Computed values

double perovskite TaYSr2O6, at p = 8 GPa by PET-OMat-S (machine-learned potential) => volume 14 Å³ per atom [lab value: TaYSr2O6 (P21/c) at ambient pressure: volume 14.04 Å³/atom (293 K, diffraction)]
Ba3As2S8 in P-3m1, biaxial ε_∥ = +0.75%, (0001) plane by r²SCAN => volume 27 Å³ per atom
MgHgS2 in C2/c by MACE-MPA-0+D3(BJ) (machine-learned potential) => volume 21 Å³ per atom
IrLaBa2O6 in C2/m, biaxial ε_∥ = -1%, (001) plane by PBEsol => volume 15 Å³ per atom
Ta7Mo in C2/m by PET-OMat-S (machine-learned potential) => volume 18 Å³ per atom
GaY3Se2 in Immm, at p = 1.5 GPa by PBEsol => volume 23 Å³ per atom
Sr2TaNO3 in Immm, at 8 GPa by PET-MAD-S 1.6 (machine-learned potential) => volume 14 Å³ per atom
HgGdAsO in P4/nmm by MACE-MPA-0 (machine-learned potential) => volume 19 Å³ per atom
Co7Ag in Fmm2 by EAM (force field) => volume 12 Å³ per atom
ScLuP2 in R-3m by OFR2 => volume 19 Å³ per atom
Ti2AlN in P63/mmc, +0.75% biaxial strain in the (11-20) plane by PBEsol => volume 13 Å³ per atom
C2H2N6O4 in P21/c by BEEF-vdW => volume 12 Å³ per atom [lab value: volume 11.47 Å³/atom (293 K, diffraction)]
Pt9FeMo2 in P4/mmm by HSE12 => volume 15 Å³ per atom
Hf3Si2N in P-3m1 by r²SCAN (remark: doubtful: it relaxed to a cell whose proportions differ from the given one's by over 8%) => volume 16 Å³ per atom
Li2GeO3 in Cmc21 by PBEsol => volume 11 Å³ per atom [lab value: volume 10.66 Å³/atom (diffraction)]
LaAcBa2O4I2 in Pm, Amm2 ordering, 76% unlike pairs by PBEsol => volume 26 Å³ per atom
SnSeS in P4/mbm by HSE06 => volume 24 Å³ per atom
AlSbSe2Te in P3m1 by rev-vdW-DF2 => volume 26 Å³ per atom
PbMgSe2 in Pmc21 by PBEsol => volume 30 Å³ per atom
UCs2Br6 in Fm-3m by PBEsol => volume 37 Å³ per atom
Mn8VW3 in P3m1, biaxial ε_∥ = +1.2%, (0001) plane by PBEsol => volume 12 Å³ per atom
Zn3Mg3S4Te2 in P3m1 by PBEsol => volume 24 Å³ per atom
wurtzite HgSe in P63mc by PET-OMat-S (machine-learned potential) => volume 31 Å³ per atom [lab value: HgSe (F-43m): volume 28.07 Å³/atom (diffraction)]
SnGeO3 in R-3 by rev-vdW-DF2 => volume 15 Å³ per atom